Formula; measured; Method; Volume per atom [Å³/atom]
L12 Fe3Ge; Fe3Ge (P63/mmc): volume = 12.21 Å³/atom (diffraction); GGA-PBEsol; 11.5